Computed values

DFT-LDA predicts that Al2PAs in R3m ((0001) plane strained biaxially by +3%) has a volume per atom of 22 Å³/atom.
DFT (PBEsol) gives TiW3Co8 in P-4m2 a DOS near EF (about ±0.4 eV) of 1.537 states/eV per atom, a near-EF spin polarization of -7.85 % and a largest local spin magnetic moment μ_spin of 0.289 μ_B.
LAK gives CdO in F-43m (+0.75% biaxial strain in the (001) plane) an average in-plane normal stress (+ tensile, − compressive) of 0.352 GPa.
PET-OMat-S (machine-learned potential) gives CuAg2Ni3 in P3m1 a Voigt–Reuss–Hill shear modulus of 45.86 GPa, an E_VRH of 123.9 GPa, a C11 of 212.3 GPa, a C12 of 120.7 GPa, a C13 of 89.80 GPa and a C33 of 225.8 GPa.
DFT (PBE) predicts that NiCo2VSi2 in Pmn21 (at a pressure of 2 GPa) has a DOS near EF (about ±0.4 eV) of 0.979 states/eV per atom.
DFT (r2SCAN) gives Pt2Ti2GeSi in Pmn21 (+1% [010] uniaxial strain) a volume per atom of 15 Å³/atom.
optB88-vdW gives ε-Fe ((0001) plane strained biaxially by +1.5%) (remark: without LO-TO splitting) a highest Γ-point phonon frequency of 380 cm^-1.
DFT (PBE) predicts that TaNb2N3 in Cmcm (Cmcm order with 44% unlike pairs) has a DOS near EF (about ±0.4 eV) of 0.195 states/eV per atom and a ΔE vs. Amm2 order of -0.463 meV per atom.
DFT (PBEsol) gives Ni4GeSi3 in R3 (+0.5% biaxial strain in the (0001) plane) a DOS near EF (about ±0.2 eV) of 0.338 states/eV per atom, an energy relative to the unstrained structure of 0.473 meV per atom and an average in-plane normal stress (+ tensile, − compressive) of 1.286 GPa.
DFT (PBE) predicts that Co6Ba2P5 in I4/mmm has a cell parameter a of 3.708 angstrom and a lattice constant c of 30.67 angstrom.
DFT-LDA gives a freestanding sheet of Ga3TeSeS (under an in-plane biaxial strain of +1.5%) an energy relative to the unstrained structure of 3.598 meV per atom and an avg. in-plane σ2D (tension > 0) of 1.350 N/m.
DFT (PBEsol) predicts that MnRuPtNi5 in Immm has a DOS near EF (about ±0.4 eV) of 1.253 states/eV per atom, a near-EF spin polarization of -9.80 % and a largest local spin magnetic moment μ_spin of 3.403 μ_B.
DFT (r2SCAN) gives Sc2O3 in P-3m1 (remark: doubtful) a hole eff. mass (directional harmonic avg.) of 0.830 mₑ.
HSE06@PBE predicts that t-ZrO2 has a theoretical smallest direct gap of 6.191 eV. When ZrO2 (tetragonal, P42/nmc) is measured, the smallest direct gap is 5.87 eV (film, nanostructure, 5 nm layers in Al2O3 nanolaminate, Al2O3 absorption subtracted, optical transmission and reflection).
DFT (PBEsol) predicts that Pb4C3Ge in Amm2 ((010) plane strained biaxially by -1%) has a DOS near EF (about ±0.2 eV) of 0.190 states/eV per atom, an energy relative to the unstrained structure of 1.919 meV per atom and an average in-plane normal stress (+ tensile, − compressive) of -1.313 GPa.
DFT (PBE) predicts that PdPtTa6 in P4/mmm has a volume per atom of 17 Å³/atom.
DFT (PBEsol) predicts that Pb2CaBaO6 in P4/mmm (in the unit cell of BaCaSn2O6) has a DOS near EF (about ±0.2 eV) of 0.029 states/eV per atom.
DFT (PBEsol) predicts that WGeSi in I4mm (-1% biaxial strain in the (001) plane) has a volume per atom of 14 Å³/atom.
DFT (PBEsol) gives Al3IrRu4NbTi in Amm2 ((100) plane strained biaxially by -1.5%) a theoretical Eg of 0.0 eV.
PET-OMat-S+D3(BJ) (machine-learned potential) predicts that ZrSiC2 in P63mc has a lowest ω_opt(Γ) (< 0 if imaginary) of 46.17 cm^-1.
DFT (PBE) gives TaIrSi2 in Pmn21 (-1.5% biaxial strain in the (001) plane) a longest Si bond length in the first coordination shell of 2.793 angstrom and a (001) out-of-plane strain of 1.471 %.
HSE06@PBE gives In4P3As in Amm2 (-1% [001] uniaxial strain) a theoretical smallest direct gap of 1.022 eV.
DFT (r2SCAN) gives a freestanding sheet of GaInS2 a lowest ω_opt(Γ) (< 0 if imaginary) of 56.97 cm^-1.
DFT-LDA gives CuAu-I ordered InGaAs2 in P-4m2 ((001) plane strained biaxially by +1%) a volume per atom of 25 Å³/atom.
DFT-LDA gives Pb5S4Se in Immm an E_form of -0.6 eV atom⁻¹.
DFT (r2SCAN) gives FeRuBi2O6 in C2/m (at a pressure of 1.5 GPa) a longest Fe bond length in the first coordination shell of 2.000 angstrom and a volumetric strain of -1.096 %.
DFT (PBE) predicts that Ba2N in R-3m (at a pressure of 2 GPa) has a volumetric strain of -8.681 %.
WC gives SnTaS2Se2 in P-6m2 a DOS near EF (about ±0.2 eV) of 0.422 states/eV per atom.
PBE0 predicts that V2ZnO6 in C2 ((001) plane strained biaxially by +0.8%) (remark: doubtful: this method may have relaxed the cell to another structure than the given one) has a theoretical Eg of 4.8 eV. Measurements on unstrained V2ZnO6 (C2/m) find a band gap of 2.09 eV (powder, diffuse reflectance).
SevenNet-0 (machine-learned potential) gives In2AgRhBa in I4mm (remark: doubtful: it relaxed to a cell whose proportions differ from the given one's by over 8%) a Voigt–Reuss–Hill shear modulus of 13.38 GPa, an E_VRH of 37.00 GPa, a C11 of 82.46 GPa, a C12 of 31.21 GPa, a C13 of 46.66 GPa and a C33 of 59.72 GPa.
BLYP gives InSc4N5 in R-3m (+1.6% biaxial strain in (0001), no Poisson relaxation) an energy relative to the unstrained structure of 8.100 meV per atom and an average in-plane normal stress (+ tensile, − compressive) of 6.795 GPa.
DFT (PBE) predicts that Zr2SrPbO6 in I-42m has a ρ of 6.657 g/cm³, a ⟨dNN⟩ of 2.216 angstrom, a cell parameter a of 5.828 angstrom, a lattice constant c of 8.419 angstrom and a mean distance between the zirconium site and the 6 closest atoms of 2.109 angstrom.